{"formula": "Dy4O3Cl6", "sg": "P-31m", "xc": "r2SCAN+rVV10", "atomic volume [Å³/atom]": 21.9}
{"formula": "Sc2NF2", "sg": "#164", "xc": "r2SCAN+rVV10", "atomic volume [Å³/atom]": 12.0}
{"formula": "AlOI", "sg": "Pmmn", "xc": "r2SCAN+D4", "atomic volume [Å³/atom]": 19.3}
{"formula": "Sc2MoO6", "sg": "#149", "xc": "r2SCAN+rVV10", "calculated Kane energy at the minimum direct band gap [eV]": 0.68}
{"formula": "Cu2GaAlS4", "sg": "#82", "xc": "r²SCAN", "mass per unit volume [g cm⁻³]": 3.96, "energy above the convex hull of competing phases [meV atom⁻¹]": 1, "cohesion energy [eV/atom]": 4.10}
{"formula": "CsScCdPo3", "sg": "#63", "xc": "r2SCAN+rVV10", "hole effective mass in the heaviest direction [m0]": 2.33, "VB1–VB2 splitting at the VBM [eV]": 0.12, "smallest vertical gap to the next band up among states near the conduction band edge [eV]": 0.00, "smallest separation ΔE_min to the next band for near-edge hole states [eV]": 0.07}
{"formula": "Lu3Sc3Ru2", "sg": "#5", "xc": "r²SCAN", "charge-current spin polarization P_j (majority spin positive) [%]": -16, "lowest Drude plasma frequency in any crystal direction [eV]": 1.43, "free-carrier plasma frequency along the direction where it is highest [eV]": 1.99, "ρλ product [10⁻¹⁶ Ω m²]": 35.5, "ρ_0λ along the optimal transport axis [10⁻¹⁶ Ω m²]": 26.1, "resistivity × electron MFP, worst axis [10⁻¹⁶ Ω m²]": 44.6}
{"formula": "RbIn3Ga2Te8", "sg": "#12", "xc": "r2SCAN+rVV10", "magnetic moment [μB per atom]": 0.00}
{"formula": "orthorhombic calcium hafnate", "xc": "r²SCAN", "electronic dielectric constant": 4.09, "lowest zone-centre optical mode frequency [1/cm]": 86, "max. Gamma-point phonon frequency (incl. LO/TO splitting) [1/cm]": 794}
{"formula": "Li4(CN2)S", "sg": "#123", "xc": "HSE06", "calculated bandgap energy [eV]": 3.91}
{"formula": "Ba2WO5", "sg": "P4mm", "xc": "r²SCAN", "electronic contribution to the dielectric constant from r2SCAN": 3.62}
{"formula": "3C-gallium phosphide", "experiment": "volume 20.24 Å³/atom (diffraction)", "xc": "r2SCAN+D4", "atomic volume [Å³/atom]": 20.0}
{"formula": "Hf2O", "sg": "P-3m1", "xc": "r²SCAN", "magnetic moment [μB per atom]": 0.00}
{"formula": "Zr3Ni3Sb4", "sg": "#220", "case": "element: Sb", "xc": "r2SCAN+rVV10, harmonic", "r2SCAN frequency of the lowest optical mode at Γ (negative values denote imaginary frequencies) [1/cm]": 95, "largest vibrational wavenumber at the Brillouin-zone centre (r2SCAN, LO shift omitted) [1/cm]": 278, "lowest phonon frequency at cell-doubling wave vectors from r2SCAN (negative values denote imaginary modes) [1/cm]": 65, "frequency of the most unstable phonon mode from r2SCAN (negative, or 0 if all modes are stable) [1/cm]": 0, "maximum phonon wavenumber at the r2SCAN level [1/cm]": 278, "first moment of the normalized r2SCAN phonon density of states [1/cm]": 161}
{"formula": "InNbTe2", "sg": "P-6m2", "xc": "r2SCAN, from the optical spectrum", "intraband plasma frequency [eV]": 2.87}
{"formula": "KBi", "sg": "#19", "xc": "r2SCAN+rVV10", "atomic volume [Å³/atom]": 40.3}
{"formula": "MgAl4S7", "sg": "#173", "xc": "a learned potential, on a structure that the potential relaxed and DFT didn't", "V_MLIP (MLIP-relaxed geometry, not DFT-relaxed) [Å³/atom]": 20.51, "energy of formation ΔE_f from a machine-learned interatomic potential at the geometry optimized with that potential rather than DFT [eV/atom]": -1.243, "energy relative to competing phases from a machine-learning potential, on a geometry optimized with the potential but not with DFT [meV atom⁻¹]": 166}
{"formula": "ZrTi2", "sg": "P6/mmm", "xc": "r²SCAN", "formation energy [eV/atom]": 0.03}
{"formula": "CaMg2Pt", "sg": "#62", "case": "wavelength: 350, thickness: 10", "xc": "GGA-PBEsol", "CIELAB yellow-blue coordinate b*": 8, "CIELAB chroma C*_ab": 8, "solar absorption efficiency of a flat surface [%]": 32, "daylight transmittance at a film thickness of 10 nm [%]": 38, "hyperbolic bandwidth [eV]": 0.00, "variation of reflectance R with polarisation at 350 nm [points]": 12}
{"formula": "Li2Ti6O13 (lithium hexatitanate)", "sg": "#12", "xc": "HSE06", "remark": "without LO-TO splitting", "maximum zone-center phonon frequency (no LO-TO splitting) [1/cm]": 958}
{"formula": "CaAuCl3", "sg": "#10", "xc": "PBE0", "formation energy [eV/atom]": -1.61}
{"formula": "Ag2CO3", "sg": "P21/m", "xc": "r2SCAN+D4", "magnetic moment [μB per atom]": 0.00}
{"formula": "Rb2Lu2HfO6", "sg": "#12", "xc": "r2SCAN+rVV10", "mass per unit volume [g cm⁻³]": 7.11, "cohesion energy [eV/atom]": 6.40}
{"formula": "PdTe2 (palladium ditelluride)", "sg": "#205", "case": "wavelength: 250, thickness: 10", "xc": "PBEsol, for the best-conducting or the mean polarisation", "energy ħω_pl of the lowest plasma resonance (highest-conductivity or mean polarisation) [eV]": 5.49}
{"formula": "TaNiAs2", "sg": "Pnma", "case": "(101) surface, another cut, no spin", "xc": "r²SCAN", "electron work function [eV]": 4.44}
{"formula": "Na2Sr2Ti4VSi2O16(PO4)", "sg": "#1", "xc": "r²SCAN", "magnetic moment [μB per atom]": 0.00}
{"formula": "AgBiHgI6", "sg": "#149", "xc": "HSE06", "calculated bandgap energy [eV]": 0.87}
{"formula": "CsNb2O5F", "sg": "#9", "xc": "r²SCAN", "magnetic moment [μB per atom]": 0.00}
{"formula": "BaSeO3 (barium selenite)", "sg": "#11", "xc": "HSE06+D3", "atomic volume [Å³/atom]": 16.9}
{"formula": "alpha-PbAlO(BO3)", "case": "temperature: 300", "xc": "r²SCAN", "lattice thermal conductivity along the most conductive direction at 300 K (BTE, r2SCAN) [W/m-K]": 6.42, "Tr(κ_L)/3 of the isotopically pure material at 300 K (BTE, r2SCAN functional) [W/m-K]": 5.16, "four-phonon (4ph) share of scattering among the phonons responsible for heat transport at 300 K from the Peierls–Boltzmann equation in r2SCAN [%]": 4, "mean free path above which phonons carry half of the heat at 300 K (Boltzmann transport, r²SCAN) [nm]": 40.1}
{"formula": "BaOs2P2", "sg": "#139", "xc": "r²SCAN", "atomic volume [Å³/atom]": 20.1}
{"formula": "RbHfSe2", "sg": "#166", "xc": "r2SCAN+rVV10, for the best-conducting or the mean polarisation", "photon energy at which the interband ε_2 reaches 1 for the best-conducting or the mean polarization [eV]": 2.01, "energy ħω_pl of the lowest plasma resonance (highest-conductivity or mean polarisation) [eV]": 1.65}